In experiments on CoFe (Pm-3m), the saturation moment per atom is 2.5 μB (0 K). DFT (PBEsol) predicts that CoFe [Imma] has a total magnetic moment per atom of 1.85 μ_B/atom.
DFT (PBE) gives Cr2Bi [I4/mmm] (remark: doubtful) a mean density of states in a window of roughly ±0.2 eV centred on E_F of 1.157 states/eV per atom and a mean magnitude of the group velocity on the Fermi surface of 3.096 10⁵ m/s.
DFT (PBE) gives TiMoRu2 [P4/mmm] (uniaxially strained by +3% along [001], zero transverse strain) a ⟨d_NN⟩ of 2.677 Å, a smallest first-neighbour distance of molybdenum of 2.781 Å and a longest Mo bond length in the first coordination shell of 3.392 Å.
DFT (PBEsol) predicts that Pt2In [P63/mmc] (pressure: 20 GPa) has a calculated energy band gap of 0.00 eV.
optB88-vdW gives RuCo3 [R-3m] (-3% biaxial strain in the (0001) plane, other dimensions held) a total magnetic moment per atom of 0.89 μ_B/atom.
DFT (PBE) gives CoNiGeSi [P21] (under uniaxial strain of +1.2% in the [010] direction) a lattice parameter a of 4.546 Å, a cell parameter along the b axis of 4.640 Å, a unit cell dimension c of 4.561 Å, a theoretical density of 7.537 g/cm³, a ⟨d_NN⟩ of 2.354 Å and a smallest first-neighbour distance of cobalt of 2.315 Å.
DFT-LDA predicts that BaCaHf2O6 [Pm] (remark: doubtful) has a β (conventional cell) of 90.10 deg.
SevenNet-l3i5 (machine-learned potential) gives Ga2Al2GeO8 [Cm] ((001) plane strained biaxially by +0.8%) a strain-induced change in total energy of 1.399 meV atom⁻¹ and an avg. in-plane stress (+ = tension) of 2.595 GPa.
When NaCl (Fm-3m) is measured, the highest zone-centre phonon is 164 cm⁻¹ (film, far-infrared transmission). PBE+D3 gives sodium chloride (under uniaxial strain of +3% in the [111] direction) (remark: without LO-TO splitting) a top zone-centre optical mode of 147 1/cm.
r²SCAN+rVV10 predicts that CTe3O [Cm] has a mean density of states in a window of roughly ±0.2 eV centred on E_F of 0.287 states/eV per atom.
HSE06@PBE gives BaSrHfSnO6 [P42/m] a calculated energy band gap of 5.87 eV.
DFT-LDA predicts that CrPbO4 [Cmmm] (-1% biaxial strain in the (001) plane) has a mean density of states in a window of roughly ±0.2 eV centred on E_F of 0.443 states/eV per atom, an electron spin polarization in an energy window around E_F of 94.15 % and a largest single-site spin moment (m_max) of 1.857 μB.
optB88-vdW predicts that CuAlO2 [P4/mmm] has a calculated energy band gap of 0.00 eV.
PET-OMat-S (machine-learned potential) gives Ti4Pt3NiGe4 [R3m] a polycrystalline shear modulus in the Voigt-Reuss-Hill approximation of 60.30 GPa, a Young's modulus (Voigt–Reuss–Hill average) of 159.3 GPa, a c11 of 236.4 GPa, a c12 of 110.1 GPa, a c13 of 95.84 GPa and a c33 of 254.9 GPa.
DFT (PBEsol) predicts that Ir2Ni6GeSi3 [Pm] has an atomic volume of 11.6 A^3/atom.
PET-MAD-S 1.6 (machine-learned potential) predicts that SrCu2O3 [Cmmm] has an atomic volume of 13.2 A^3/atom.
mBJ predicts that Hg3S2Se [P3m1] (remark: doubtful: the gap is so narrow that the bands may be inverted) has an effective mass of electrons of 0.04 m0.
PET-OMAD-S (machine-learned potential) gives Ta4WTiC6 [P3m1] a formation energy of -0.61 eV/atom.
PBE+U predicts that Cr3Te2O10 [P-1] has a largest single-site spin moment (m_max) of 2.880 μB.
Measurements on GaAs (F-43m) find a shear modulus of 46.6 GPa and a Young's modulus of 117 GPa. GFN1-xTB (tight binding) gives wurtzite gallium arsenide [P63mc] a polycrystalline shear modulus in the Voigt-Reuss-Hill approximation of 29.52 GPa, a Young's modulus (Voigt–Reuss–Hill average) of 75.08 GPa, a c11 of 97.98 GPa, a c12 of 37.31 GPa, a c13 of 26.55 GPa and a c33 of 117.0 GPa.
PBE+D3(BJ) gives MoReS3Se [P3m1] a mean density of states in a window of roughly ±0.2 eV centred on E_F of 0.407 states/eV per atom.
PET-OMat-S (machine-learned potential) predicts that Hg4ZnS2Te3 [R3m] has a lowest zone-centre optic mode frequency (negative when imaginary) of 16.31 1/cm.
PET-OMat-S (machine-learned potential) gives InGaAlAs3 [P3m1] (remark: without LO-TO splitting) a top zone-centre optical mode of 345 1/cm.
GLLB-SC gives zirconium germanate [P-4m2] (pressure: 3 GPa) (remark: doubtful) a hole effective mass m_h* harmonically averaged over directions of 2.017 m0.